Formula  Space group  Case  Theory  Remark  Result  experimental value
B1 InSb  -  -  PET-MAD-S 1.6 (machine-learned potential)  -  volume 28 Å³ per atom  InSb (F-43m): volume 33.85 Å³/atom (diffraction)
AgAlNiRu  F-43m, cubic  -  SevenNet-0 (machine-learned potential)  -  volume 14 Å³ per atom  -
ordered Hf0.5Ti0.5Ge  Pmma, orthorhombic  -  PBEsol  -  a 7.574 Å; lattice parameter b 3.793 Å; unit cell dimension c 4.724 Å; volumetric mass density 9.094 g/cm3; avg. NN distance rNN 2.681 Å  -
Al3GaO6  R32  -  PET-MAD-S 1.6 (machine-learned potential)  -  relative energy vs. R3 ordering 0.541 meV atom⁻¹  -
KLiNb2S6  R32, rhombohedral  -  PBEsol  -  volume 21 Å³ per atom  -
Cs2I6LiSb  Fm-3m, cubic  +0.75% biaxial strain in the (001) plane  r2SCAN  -  strain energy Es 0.377 meV atom⁻¹; average in-plane stress (σxx + σyy)/2 (tensile > 0) 0.184 GPa  -
Ge2Sc2Te5  P-3m1, trigonal  -  LAK  -  calculated direct band gap 0.592 eV  -
Ba2BiNbO6  Amm2, orthorhombic  -  r2SCAN  -  volume 17 Å³ per atom  -
BaO6PbTi2  Amm2, orthorhombic  -  r²SCAN+rVV10  -  calculated direct band gap 2.683 eV  -
Co3Hf4Ni  Im-3m, cubic  -  PET-OMat-S (machine-learned potential)  -  Hill-averaged shear modulus GH 45.58 GPa; VRH Young's modulus 123.9 GPa; stiffness matrix element C11 200.2 GPa; stiffness matrix element C12 119.8 GPa; stiffness matrix element C44 49.57 GPa; Voigt-Reuss-Hill Poisson ratio ν_VRH 0.359  -
IrO6Sr2V  I4/m, tetragonal  -  PET-OMat-S (machine-learned potential)  -  lowest zone-centre optic mode frequency (negative when imaginary) 34.25 cm⁻¹  -
Al3Co4  R-3m, rhombohedral  on the lattice of Fe3Co4  LDA  -  net magnetic moment μ 0.1 μB per atom  -
AgBiCu2  F-43m, cubic  -  RPBE  -  average DOS within approximately ±0.2 eV of the Fermi level 0.354 states/eV per atom; average electron speed at the Fermi level 7.508 10⁵ m/s  -
AlAsGaP  Cm, monoclinic  -1.5% uniaxial strain along [100]  r2SCAN  -  electron effective mass 0.39 m₀  -
O3Sc2  R-3c, rhombohedral  -  PBE  -  calculated direct band gap 4.343 eV  O3Sc2 (Ia-3): band gap 6.3 eV
rock-salt ZrN  Fm-3m  -  PBEsol  -  average DOS within approximately ±0.2 eV of the Fermi level 0.325 states/eV per atom; average electron speed at the Fermi level 10.39 10⁵ m/s; Hill-averaged shear modulus GH 162.6 GPa; VRH Young's modulus 406.3 GPa; stiffness matrix element C11 590.1 GPa; stiffness matrix element C12 110.2 GPa  shear modulus 159 GPa (NaCl type), Young's modulus 510 GPa (fcc), C11 471 GPa (295 K, neutron scattering), C12 88 GPa (295 K, neutron scattering)
Ba2Hf2Se3Te3  P-6m2  at 2 GPa  MS2  -  average DOS within approximately ±0.2 eV of the Fermi level 0.275 states/eV per atom  -
Pb8S2Se3Te3  Pmm2, orthorhombic  -1% uniaxial strain along [001]  LDA  -  strain energy Es 0.901 meV atom⁻¹; uniaxial stress σ (positive in tension) -1.011 GPa  -
As7Ga3In4  R3m, rhombohedral  -  PET-OMat-S (machine-learned potential)  without LO-TO splitting  maximum zone-center phonon frequency (no LO-TO splitting) 245 cm⁻¹  -
TeSe5  C2  C2 order with 33% unlike pairs  PET-OMAD-S+D3(BJ) (machine-learned potential)  -  volume 24 Å³ per atom  -
Ba2NbO6Sc  P4/mmm, tetragonal  +3% uniaxial strain along [110]  PBEsol  -  strain energy Es 9.041 meV atom⁻¹; uniaxial stress σ (positive in tension) 7.184 GPa  -
OZn  F-43m, cubic  -  revPBE  -  calculated direct band gap 0.787 eV  band gap 3.27 eV (zinc blende)
CdZn3F8  C2/m  -  HSE06@PBE  -  calculated band gap 5.6 eV  -
ferroelectric LiTaO3  R3c  +2% uniaxial strain along [11-20], other dimensions held  PBEsol  -  calculated band gap 3.6 eV  unstrained LiTaO3 (R3c): band gap 4.8 eV
As4InN6Sc  P3m1, trigonal  -  MACE-MPA-0 (machine-learned potential)  without LO-TO splitting  maximum zone-center phonon frequency (no LO-TO splitting) 480 cm⁻¹  -
Al2Cu  I4/mmm, tetragonal  at 3 GPa  PBEsol  -  average DOS within approximately ±0.2 eV of the Fermi level 0.362 states/eV per atom  -
S  Pmma, orthorhombic  -  PBEsol  -  average DOS within approximately ±0.4 eV of the Fermi level 0.429 states/eV per atom  -
CsRb3Co2O5  C2/c  -  PBE+U  -  highest spin moment of any atom 2.880 μ_B  -
BrIn2P  -  nanosheet  PBE+D3(BJ)  -  ionization energy 5.5 eV  -
ordered MoSe1.5Te0.5  P3m1, trigonal  -  LDA  -  volume 21 Å³ per atom  -
As2BaMn2  I4/mmm, tetragonal  +1% biaxial strain in the (001) plane  PBEsol  -  a 4.050 Å; unit cell dimension c 12.90 Å; volumetric mass density 6.233 g/cm3; avg. NN distance rNN 2.645 Å; min. Mn–1NN distance 2.457 Å; maximum first-shell bond length around manganese 2.457 Å  unstrained As2BaMn2 (ThCr2Si2-type tetragonal, I4/mmm): a = 4.163, c = 13.448 Å (powder X-ray diffraction)
Al4RhRu3  P4/mmm, tetragonal  P4/mmm order with 33% unlike pairs  r2SCAN  doubtful  average DOS within approximately ±0.4 eV of the Fermi level 0.550 states/eV per atom  -